Simulation summary

With r²SCAN, we obtain for trieuropium tetrasulfide (I-43d, no. 220) a V/N of 23 Å3/atom. When it is measured, the volume is 20.52 Å³/atom (diffraction).
Calculations on manganese(II) tellurite (Pnma, no. 62) with r2SCAN+U yield a K/μ of 1.93, a longitudinal speed of sound of 4.99 km/s, a shear sound velocity of 2.76 km/s, a mean sound velocity v_m of 3.08 km/s, a Debye temp. of 389 K and a theoretical minimum κ_L of 1.1 W m⁻¹ K⁻¹.
Calculations on ruthenium monosulfide (P4/nmm, no. 129) with HSE06 yield a calculated band gap of 0.0 eV.
With r²SCAN, we obtain for Ta6V3Ni3C2 (Imm2) a ΔE_f of -0.4 eV/atom.
With r²SCAN, we obtain for Zr23S32 (P1, no. 1) a V/N of 20 Å3/atom.
With r²SCAN, we obtain for B2 nickel monoaluminide an elastic tensor component C11 of 234 GPa, an elastic tensor component C12 of 150 GPa and an elastic tensor component C44 of 134 GPa. Experiment gives it a C11 of 212 GPa, a C12 of 143 GPa (B2, single crystal, 298 K) and a C44 of 116.8 GPa (single crystal).
With r²SCAN, we obtain for Ti2Ta2Nb3 (C2/m) a bulk elastic modulus of 157 GPa.
Calculations on Zn4AuPt2 (Cmmm, no. 65) with r²SCAN yield an elastic tensor component C44 of 11.8 GPa, an elastic tensor component C55 of 43.1 GPa and an elastic tensor component C66 of 63.0 GPa.
Calculations on melilite-type Be2LiNa2F7 with r²SCAN yield a K/μ of 2.54, a longitudinal speed of sound of 5.10 km/s, a shear sound velocity of 2.59 km/s, a mean sound velocity v_m of 2.90 km/s, a Debye temp. of 385 K and a theoretical minimum κ_L of 1.1 W m⁻¹ K⁻¹.
With r²SCAN, we obtain for W3RhB3 (Cmcm) a bare intraband plasma frequency ħω_p of 3.60 eV, a smallest principal value of unscreened ħω_p of 2.95 eV, a solar energy absorption of an opaque layer of 39 %, a luminous transmittance of a 10 nm thick film of 16 %, a width of the hyperbolic frequency range of 0.00 eV and a mean imaginary dielectric constant ε₂ due to interband transitions at wavelengths of 800 to 2500 nm of 49.
With r2SCAN+rVV10 shifted to the HSE06 gap, we obtain for YAg2TlBr6 (R3, no. 146) an index of refraction at 589 nm for light polarized perpendicular to the c-axis of 2.10 and a n (E ∥ c, λ = 589 nm) of 2.09.
With r2SCAN shifted to the HSE06 gap, we obtain for MnLi2GeSe4 (Pmn21, no. 31) a calculated optical absorption onset relative to E_g of 0.07 eV, a threshold energy for direct absorption of 10 per micrometer of 2.85 eV, a direct optical absorption coefficient α at λ = 589 nm of 0.00 per μm and a theoretical maximum power conversion efficiency of a 0.5 μm thick solar cell from direct absorption of 8.9 %.
Calculations on C16H34Cu2N8O2PtS4 (P-1, no. 2) with HSE06 yield a calculated band gap of 3.2 eV.
Calculations on SrBi (P63/mmc) with r2SCAN+rVV10 yield a mean atoms-in-molecules (AIM) basin volume for Sr of 22.7 Å³ and a mean atoms-in-molecules (AIM) basin volume for Bi of 55.5 Å³.
With r2SCAN+rVV10, we obtain for AgF2 (Pbcn) a mean atoms-in-molecules (AIM) basin volume for Ag of 14.4 Å³ and a mean atoms-in-molecules (AIM) basin volume for F of 12.2 Å³.
Calculations on Sn-119 Mossbauer data on Sn2Ga4CoLa2 (I4/mmm, no. 139) with r²SCAN yield a Sn isomer shift relative to CaSnO3 or SnO2 of 1.98 mm/s, a Sn quadrupole splitting of -0.05 mm/s, a principal component of the electric field gradient at the tin site of 0.56 ×10²¹ V/m² and an asymmetry parameter η of the Sn EFG tensor of 0.71.